Calculated properties

Formula; Space group; Method; Remark; Result; lab value
tetragonal ScPS4; #82; r2SCAN; doubtful: it relaxed to a cell whose proportions differ from the given one's by over 8%; elastic constant C44 10.32 GPa; -
trigonal CdHg5Te6; #157; Stillinger-Weber (force field); -; "elastic constant C44 13.80 GPa; Poisson's ratio (Hill average) 0.339; longitudinal speed of sound in a polycrystal 2.852 km/s; transverse speed of sound in a polycrystal 1.407 km/s; elastic Debye temperature 145.6 K"; -
wurtzite InSb; P63mc; r2SCAN; -; "elastic constant C44 16.68 GPa; Poisson's ratio (Hill average) 0.279; Vickers hardness (empirical estimate) 3.224 GPa; longitudinal speed of sound in a polycrystal 3.535 km/s; transverse speed of sound in a polycrystal 1.957 km/s; elastic Debye temperature 198.0 K"; "InSb (F-43m): Poisson's ratio 0.298 (isotropic average of measured elastic constants), Knoop hardness 2.2 GPa, longitudinal speed of sound 3.59 km/s (293 K), transverse speed of sound 1.91 km/s (293 K); InSb (zincblende, F-43m): Debye temperature 203 K (300 K)"
tetragonal BaSnNb2O6; #123; MACE-MPA-0 (machine-learned potential); -; "elastic constant C44 28.46 GPa; Poisson's ratio (Hill average) 0.371; longitudinal speed of sound in a polycrystal 6.170 km/s; transverse speed of sound in a polycrystal 2.791 km/s; elastic Debye temperature 387.6 K"; -